DFT results

InGa2AlAs4 (Cm) by TPSS => average electron effective mass 0.03 m_e
Hg3Zn3S5Se (P3m1) by LAK (remark: doubtful: it includes the strain energy of another functional's geometry) => formation enthalpy -0.50 eV per atom
NbTaSi (Ima2) by PBEsol => density of states within about 0.2 eV of the Fermi energy 0.624 states/eV per atom
ordered Na0.5Li0.5S (P3m1), -0.75% biaxial strain in the (0001) plane by PBE+D3(BJ) (remark: doubtful: the differences between the cells may be largely numerical noise or rounding) => average electron effective mass 0.49 m_e
GeAs2S2Te2 (Cm), at 4 GPa by PBEsol => length of lattice vector a 12.24 angstrom, unit-cell edge length b 5.395 angstrom, unit-cell parameter c 10.82 angstrom, ρ_calc 5.627 g/cm3, average nearest-neighbor distance ⟨dNN⟩ 2.452 angstrom, smallest first-neighbour distance of arsenic 2.233 angstrom
C14 Laves phase TiFe2, +3.6% uniaxial strain along [0001] by PBE (remark: doubtful) => V/N 12.9 Å³ per atom; vs experimental value: unstrained TiFe2 (P63/mmc): volume 12.89 Å³/atom (diffraction)
ordered Ta0.25Nb0.75 (Fm-3m) by revPBE => V/N 18.3 Å³ per atom
NiAs-type manganese selenide (P63/mmc), +1% biaxial strain in the (0001) plane by PBE => length of lattice vector a 3.822 angstrom, unit-cell parameter c 6.113 angstrom, ρ_calc 5.751 g/cm3, average nearest-neighbor distance ⟨dNN⟩ 2.684 angstrom, smallest first-neighbour distance of selenium 2.684 angstrom, d_max from Se to its first coordination shell 2.684 angstrom; vs experimental value: unstrained MnSe (NiAs type, P63/mmc): a = 3.87, c = 6.3 Å (powder, 4.2 K, neutron diffraction); unstrained MnSe (cubic, Fm-3m): density 5.45 g/cm³ (298 K)
ordered Sn0.125Si0.875C (P3m1) by GFN1-xTB (tight binding) => average electron effective mass 0.85 m_e
cubic strontium zirconate (Pm-3m), at 2.5 GPa by PBEsol => V/N 13.9 Å³ per atom; vs experimental value: SrZrO3 (Pnma) at ambient pressure: volume 13.79 Å³/atom (diffraction)
RuNi (R-3m), +1.6% biaxial strain in the (0001) plane, other dimensions held by LDA => density of states within about 0.2 eV of the Fermi energy 1.315 states/eV per atom, ⟨vF⟩ 3.784 10⁵ m/s, strain-induced change in total energy 12.98 meV/atom
antiperovskite Sc3AlC (Pm-3m) by PBEsol => shear modulus (VRH average) 87.75 GPa, VRH Young's modulus 206.5 GPa, elastic stiffness constant C11 234.2 GPa, elastic stiffness constant C12 42.47 GPa, elastic stiffness constant C44 82.72 GPa, Poisson's ratio (Hill) 0.176
L12 Pd3Sn, on the lattice of Pd3Ga by PBE => average nearest-neighbor distance ⟨dNN⟩ 2.773 angstrom, average distance from the Sn site to its 12 nearest neighbors 2.773 angstrom
HfNbRu2Mo4 (P4/mmm) by PBEsol => density of states within about 0.2 eV of the Fermi energy 1.056 states/eV per atom
stannite Cu2ZnGeSe4 (I-42m), at 4 GPa by PBEsol => V/N 20.4 Å³ per atom; vs experimental value: Cu2ZnGeSe4 (I-42m) at ambient pressure: volume 21.73 Å³/atom (diffraction)
Ba3SnS5 (I4/mcm), +3% biaxial strain in the (001) plane by PBEsol => (001) out-of-plane strain -2.738 %